Experimentally, SrFCl (P4/nmm) has a C44 of 28.7 GPa (ultrasonic and Brillouin scattering).
Q: What does PET-OMAD-S (machine-learned potential) give for matlockite-type SrFCl [#129]?
A: The C44 is 26.48 GPa, the Poisson's ratio ν_H in the Hill approximation is 0.289, the polycrystalline longitudinal sound velocity is 4.623 km/s, the transverse elastic wave velocity in the polycrystal is 2.519 km/s and the elastic-constant Debye temperature T_D is 312.2 K.

In the lab, LaZn5 (P6/mmm) shows a volume of 18.36 Å³/atom (296 K, diffraction).
Task: estimate the PET-MAD-S 1.6 (machine-learned potential) result for LaZn5 [#191].
Answer: average volume per atom 18 Å3/atom

Q: What does GGA-PBEsol give for delafossite copper indium oxide (remark: doubtful)?
A: The reciprocal of the direction-averaged inverse hole effective mass is 3.357 mₑ.

Task: estimate the GGA-PBEsol result for InBN2 [#115] (-1% biaxial strain parallel to (001)).
Answer: C33 454.5 GPa, C44 119.3 GPa, E_strain 2.470 meV/atom, ⟨σ_∥⟩ (tension positive) -3.782 GPa, Poisson's ratio ν_H in the Hill approximation 0.285 and polycrystalline longitudinal sound velocity 7.680 km/s